First-principles data

Fe2CoPd (I4/mmm, tetragonal) was studied in DFT (PBEsol), where its orbital contribution to the magnetic moment of the most magnetic element equals 0.059 Bohr magnetons.
Within PBEsol+DMFT, Zr2FeIr2CoAl2 (P-4m2, tetragonal) (+0.5% uniaxial strain along [001]) is found to have a largest persistent d-electron local moment in the paramagnet of 0.607 Bohr magnetons, a maximum instantaneous local moment of a d shell of 1.698 Bohr magnetons and a ratio of the quasiparticle effective mass to the band mass of 1.880.
Within r2SCAN+D4, C22H24S2 (P-1, triclinic) is found to have a calculated bandgap of 2.85 eV.
Li2HgSiSe4 (Ama2, orthorhombic) was studied in PET-OMAD-S (machine-learned potential), where its B0 equals 34 GPa.
Within r2SCAN meta-GGA, ScTaCo4Ga2 (P-6m2, hexagonal) is found to have an average DOS within approximately ±0.2 eV of the Fermi level of 0.759 states/eV per atom, a near-EF spin polarization of -20.17 % and a maximum atom-resolved spin moment of 1.260 Bohr magnetons.
In2SeS (P-6m2, hexagonal) (+1% biaxial strain in the (0001) plane) was studied in r2SCAN+D3(BJ), where its volume per atom equals 28.4 Å³ per atom.
Within HSE06 hybrid DFT, 2H-ScCuO2 is found to have a length of lattice vector a of 3.229 Å, a cell length c of 11.40 Å, a calculated density of 4.532 g/cm3, a mean nearest-neighbor separation of 1.908 Å, a smallest first-neighbour distance of copper of 1.837 Å and a longest center-to-vertex distance in the Cu coordination polyhedron of 1.837 Å. In experiments on it, a = 3.219, c = 11.404 Å (300 K, diffraction).
CoAl6Ge2 (P-6, hexagonal) (-3% uniaxial strain along [11-20]) was studied in PBEsol+DMFT, where its calculated bandgap equals 0.00 eV.
MnFeSn (Pnma, orthorhombic) was studied in BEEF-vdW, where its average DOS within approximately ±0.4 eV of the Fermi level equals 0.779 states/eV per atom, its near-EF spin polarization equals -39.85 % and its maximum atom-resolved spin moment equals 3.291 Bohr magnetons.
C2Cl4N3P (Cmcm) (at 2 GPa) was studied in PET-MAD-S 1.6+D3(BJ) (machine-learned potential) (remark: without LO-TO splitting), where its highest optical phonon frequency at Γ equals 1536 cm^-1.
Within PET-OMat-S (machine-learned potential), Y2Au4In3 (P-3m1) is found to have a lowest Γ-point phonon frequency excluding acoustic modes (imaginary reported as negative) of 30.23 cm^-1.
Y4SnAsS2 (P2/m) was studied in HSE06 hybrid DFT, where its volume per atom equals 24.2 Å³ per atom.